Computed values

| Crystal | Space group | System | Theory | Remark | Result | experimental value |
|---|---|---|---|---|---|---|
| Ru₄Y₃Sb | R3̄m | - | BEEF-vdW | - | average DOS within approximately ±0.2 eV of the Fermi level 0.557 states/eV per atom | - |
| Mg₄Au₄Pt | I4/mmm | - | PBEsol | - | average DOS within approximately ±0.2 eV of the Fermi level 0.334 states/eV per atom | - |
| Zn₇Ni | Fm3̄m | ε_biax = -1.2% in the (111) plane | r2SCAN | - | average DOS within approximately ±0.2 eV of the Fermi level 0.238 states/eV per atom; strain energy 3.094 meV per atom; mean in-plane stress (negative in compression) -2.915 GPa | - |
| Nb5Mn | P4/mmm | +2% uniaxial strain along [100], other dimensions held | r2SCAN | - | average DOS within approximately ±0.2 eV of the Fermi level 0.961 states/eV per atom; strain energy 5.733 meV per atom; uniaxial normal stress (compression negative) 5.463 GPa | - |
| Ir5Ni4 | I4/mmm | - | PBEsol | - | average DOS within approximately ±0.2 eV of the Fermi level 1.635 states/eV per atom; spin polarization around the Fermi energy -0.21 %; maximum spin magnetic moment on a single atom 0.182 μ_B | - |
| ordered CdS₀.₄Se₀.₆ | I4/mmm | -3.6% strain applied along the [001] axis | optB88-vdW | - | average DOS within approximately ±0.2 eV of the Fermi level 0.268 states/eV per atom | - |
| TiCo2Sn | P4/mmm | -1% biaxial strain in the (001) plane | PBEsol | - | average DOS within approximately ±0.2 eV of the Fermi level 0.808 states/eV per atom; mean magnitude of the group velocity on the Fermi surface 1.937 10⁵ m/s; spin polarization around the Fermi energy -29.90 %; maximum spin magnetic moment on a single atom 0.723 μ_B; strain energy 2.571 meV per atom; mean in-plane stress (negative in compression) -3.042 GPa | unstrained TiCo2Sn (Fm-3m): ordered moment = 1.03 μB (for Co, Moment per Co) |
| Sc₄Si₂N | I4/mmm | - | r2SCAN | - | average DOS within approximately ±0.2 eV of the Fermi level 0.842 states/eV per atom | - |
| Ti5Mo4 | P-3m1 | +1.2% biaxial strain in the (10-10) plane | PBEsol | - | average DOS within approximately ±0.2 eV of the Fermi level 1.252 states/eV per atom; strain energy 2.396 meV per atom; mean in-plane stress (negative in compression) 2.088 GPa | - |
| Ag₃Au₄Pd | I4/mmm | ε_biax = -1.2% in the (001) plane | HSE06 | - | average DOS within approximately ±0.2 eV of the Fermi level 0.263 states/eV per atom; strain energy 1.678 meV per atom; mean in-plane stress (negative in compression) -1.225 GPa | - |
| Sn₂Cu₂Y | P4/nmm | ε_biax = +2% in the (001) plane | r2SCAN+D3(BJ)-ATM | doubtful | average DOS within approximately ±0.2 eV of the Fermi level 0.292 states/eV per atom; strain energy 6.377 meV per atom | - |
| AlCuCo₃Ti | Amm2 | - | r2SCAN | - | average DOS within approximately ±0.2 eV of the Fermi level 0.788 states/eV per atom; spin polarization around the Fermi energy -31.26 %; maximum spin magnetic moment on a single atom 1.706 μ_B | - |
| Ag₂Sr₂PSb | P6̄m2 | - | PBEsol | doubtful: the average over energy may be far from the value at the Fermi level itself, and can even change the other way | average DOS within approximately ±0.2 eV of the Fermi level 0.070 states/eV per atom | - |
| Zr2TiWSi4 | Pm | +1.5% biaxial strain in the (001) plane | r2SCAN | - | average DOS within approximately ±0.2 eV of the Fermi level 0.501 states/eV per atom; strain energy 6.423 meV per atom; mean in-plane stress (negative in compression) 4.236 GPa | - |
| Ni₃PtCo₂ | P3m1 | ε_biax = -1.2% in the (0001) plane | TASK | - | average DOS within approximately ±0.2 eV of the Fermi level 1.032 states/eV per atom; spin polarization around the Fermi energy -75.31 %; maximum spin magnetic moment on a single atom 2.020 μ_B | - |
| Pd₄Ni₂Ge₃ | Amm2 | ε_biax = +2% in the (001) plane | r2SCAN | - | average DOS within approximately ±0.2 eV of the Fermi level 0.299 states/eV per atom | - |
| Sn₄CuPt₃Ba₂ | P4̄m2 | - | r2SCAN+SOC | - | average DOS within approximately ±0.2 eV of the Fermi level 0.473 states/eV per atom | - |
| W₂S₃ | P2₁/m | ε_biax = +1% in the (001) plane | rSCAN | - | average DOS within approximately ±0.2 eV of the Fermi level 0.288 states/eV per atom | - |
| ordered Zr₀.₅Ti₀.₅Te₂ | P2/m | -1% strain applied along the [001] axis | rev-vdW-DF2 | doubtful | average DOS within approximately ±0.2 eV of the Fermi level 0.372 states/eV per atom | - |
| rock salt cadmium oxide | - | - | LDA | - | average DOS within approximately ±0.2 eV of the Fermi level 0.212 states/eV per atom; mean magnitude of the group velocity on the Fermi surface 2.344 10⁵ m/s; VRH shear modulus G 51.37 GPa; Hill Young's modulus E_H 139.6 GPa; elastic constant C11 240.6 GPa; elastic constant C12 126.7 GPa | - |
| Hg2ZnSb2 | P3m1 | - | r2SCAN | - | average DOS within approximately ±0.2 eV of the Fermi level 0.385 states/eV per atom | - |
| Co₃W | Pm3̄n | in the ferromagnetic phase | r2SCAN | - | average DOS within approximately ±0.2 eV of the Fermi level 0.721 states/eV per atom; spin polarization around the Fermi energy -87.49 %; maximum spin magnetic moment on a single atom 1.165 μ_B | - |
| Cd₂Pb₂SeTe₃ | I4/mmm | - | PBEsol | - | average DOS within approximately ±0.2 eV of the Fermi level 0.269 states/eV per atom | - |
| Al₅Cu₄Mn | P4/mmm | - | GAM | doubtful | average DOS within approximately ±0.2 eV of the Fermi level 0.309 states/eV per atom | - |
| AlRuNb₄C₂ | P6̄m2 | - | LDA | - | average DOS within approximately ±0.2 eV of the Fermi level 0.490 states/eV per atom | - |
| LiCu₂Au | I4̄m2 | - | WC | - | average DOS within approximately ±0.2 eV of the Fermi level 0.260 states/eV per atom; mean magnitude of the group velocity on the Fermi surface 10.00 10⁵ m/s | - |
| Bi₅Ti₃In | P6/mmm | - | r2SCAN | doubtful | average DOS within approximately ±0.2 eV of the Fermi level 0.663 states/eV per atom | - |
| CuRh₈ | I4/mmm | at p = 8 GPa | vdW-DF2 | - | average DOS within approximately ±0.2 eV of the Fermi level 1.955 states/eV per atom | - |
| CuNb₃ | P4/nmm | - | PBEsol+SOC | - | average DOS within approximately ±0.2 eV of the Fermi level 0.908 states/eV per atom | - |
| SRO | Imma | ε_biax = +1% in the (010) plane | r2SCAN | - | average DOS within approximately ±0.2 eV of the Fermi level 0.253 states/eV per atom; spin polarization around the Fermi energy -95.50 %; maximum spin magnetic moment on a single atom 1.430 μ_B; strain energy 2.603 meV per atom; mean in-plane stress (negative in compression) 3.779 GPa | unstrained SrRuO3 (perovskite, Pnma): ordered moment = 1.4 μB (for Ru, neutron diffraction) |
| CdLaCa | I4mm | - | vdW-DF-cx | - | average DOS within approximately ±0.2 eV of the Fermi level 0.889 states/eV per atom; mean magnitude of the group velocity on the Fermi surface 3.304 10⁵ m/s; VRH shear modulus G 19.44 GPa; Hill Young's modulus E_H 49.35 GPa; elastic constant C11 55.68 GPa; elastic constant C12 17.07 GPa | - |
| Ti₂PtSe₂Te₄ | P6̄m2 | in the unit cell of PtMo₂Se₂Te₄ | r2SCAN+rVV10 | - | average DOS within approximately ±0.2 eV of the Fermi level 0.614 states/eV per atom | - |